DFT results

With HSE06, we obtain for tetragonal Co2RuTa in No. 123 a volume of 13 Å^3/atom. Calculations on monoclinic barium triselenide (BaSe3) in No. 12 with r2SCAN yield a volume of 30 Å^3/atom. When BaSe3 (P-421m) is measured, the volume is 28.15 Å³/atom (diffraction). Calculations on orthorhombic AlGa5N6 in No. 65 ((001) biaxial strain, ε = +2%) with MACE-MPA-0 (machine-learned potential) yield a volume of 10 Å^3/atom. With PBEsol, we obtain for rhombohedral magnesium telluride (MgTe) in No. 160 a volume of 33 Å^3/atom. When MgTe (P63mc) is measured, the volume is 32.42 Å³/atom (diffraction). With HSE06, we obtain for InAl2P3 in Immm a volume of 18 Å^3/atom. Calculations on tetragonal GaNi2Sc3 in No. 123 with HSE06 yield a volume of 17 Å^3/atom. Calculations on cubic ordered K1.25Li0.75O in No. 215 with HSE06 yield a volume of 18 Å^3/atom. With r2SCAN, we obtain for SrTaPt in P4/nmm a volume of 26 Å^3/atom. Calculations on monoclinic BIn3N2PSb in No. 8 with PBEsol yield a volume of 18 Å^3/atom. With HSE06, we obtain for Ta4ZrNbW2Co4 in Amm2 (-0.75% biaxial strain in the (001) plane) a volume of 15 Å^3/atom. Calculations on tetragonal Hf2PdSb3 in No. 115 with r²SCAN+SOC yield a volume of 22 Å^3/atom. With HSEsol, we obtain for monoclinic AuIn2Pd in No. 6 a volume of 19 Å^3/atom. Calculations on Sr3N2 in P-3m1 with r2SCAN yield a volume of 25 Å^3/atom. With mBEEF, we obtain for orthorhombic TaW3 in No. 71 ((001) biaxial strain, ε = +1%) a volume of 16 Å^3/atom. With WC, we obtain for rhombohedral barium hexafluoroplumbate (BaPbF6) in No. 166 a volume of 16 Å^3/atom. Measurements on it find a volume of 15.08 Å³/atom (diffraction). Calculations on tetragonal Mg2Si2Y in No. 123 ((001) biaxial strain, ε = +0.8%) with HSE06 yield a volume of 20 Å^3/atom.